{"compound": "CdCl2", "space_group": "R-3m, no. 166", "system": "ultrathin sheet, 1 layer thick", "method": "r2SCAN+D4", "valence band maximum below the vacuum level [eV]": 8.36}
{"compound": "2H-CuO2Sc", "system": "(11-20) facet, film thickness 4.8 Å", "method": "DFT (PBE)", "valence band maximum below the vacuum level [eV]": 4.10}
{"compound": "skippenite (Bi2Se2Te)", "space_group": "R-3m", "system": "sheet, 3 layers", "method": "DFT (PBEsol)", "valence band maximum below the vacuum level [eV]": 5.29}
{"compound": "Sr2HfTiO6", "space_group": "I4/m", "system": "(100) surface, 11.2 Å film", "method": "DFT (PBEsol)", "valence band maximum below the vacuum level [eV]": 6.24}
{"compound": "2H-SSeW", "space_group": "P6_3mc, no. 186", "system": "ultrathin sheet, layer count 2", "method": "revTPSS", "remark": "doubtful", "valence band maximum below the vacuum level [eV]": 4.42}
{"compound": "As2Sb2Se3Te3", "space_group": "Cm, no. 8", "system": "ultrathin sheet, 1 layer thick", "method": "DFT-LDA", "remark": "doubtful", "valence band maximum below the vacuum level [eV]": 4.64}
{"compound": "O4SiSn", "space_group": "Pc, no. 7", "system": "(010) facet, film thickness 10.7 Å", "method": "DFT (PBEsol)", "valence band maximum below the vacuum level [eV]": 7.97}
{"compound": "2H epsilon-GaSe", "system": "ultrathin sheet, 1 layer thick", "method": "PBE+D3(BJ)", "valence band maximum below the vacuum level [eV]": 5.86, "lab value": "GaSe (P-6m2): ionisation energy = 5.4 eV (ultraviolet photoemission in ultrahigh vacuum)"}
{"compound": "alpha-cristobalite O2Si", "system": "(001) facet, film thickness 8.8 Å", "method": "PBE+D3(BJ)", "valence band maximum below the vacuum level [eV]": 8.10, "lab value": "O2Si (amorphous): ionisation energy = 9.4 eV"}
{"compound": "HgZnSeTe", "space_group": "P3m1", "system": "(11-20) surface, 8.5 Å film", "method": "r2SCAN meta-GGA", "valence band maximum below the vacuum level [eV]": 5.48}
{"compound": "BN", "space_group": "Fmm2, no. 42", "system": "ultrathin sheet, layer count 4", "method": "r2SCAN meta-GGA", "valence band maximum below the vacuum level [eV]": 5.91}
{"compound": "TiGe2O6", "space_group": "C2", "system": "(001) surface, 11.6 Å film", "method": "r2SCAN+rVV10", "valence band maximum below the vacuum level [eV]": 8.73}